PBEsol run on strontium nickel molybdate (Fm-3m, No. 225), under biaxial strain of +1% in the (001) plane finished: calculated band gap = 0.48 eV [observed: Sr2NiMoO6 (I4/m): band gap 2.1 eV (nanostructure, optical absorption)]
GW (G0W0 from PBEsol) run on zirconium(IV) sulfide (P-3m1, No. 164), under biaxial strain of -1% in the (0001) plane (remark: doubtful: the step to a band edge, which was taken from another method's bands, may not hold here) finished: calculated band gap = 1.39 eV [observed: unstrained ZrS2 (P-3m1): band gap 1.78 eV (single crystal, optical absorption)]
HSE06@PBE run on yttrium orthoniobate (P2/c, No. 13), under biaxial strain of -1.5% in the (010) plane finished: calculated band gap = 5.37 eV [observed: unstrained YNbO4 (monoclinic fergusonite, C2/c): band gap 4.55 eV (powder, UV-vis diffuse reflectance)]
LDA run on rock-salt calcium monoselenide finished: calculated band gap = 1.90 eV [observed: band gap 3.85 eV (NaCl structure, 2 K, indirect, X-Gamma)]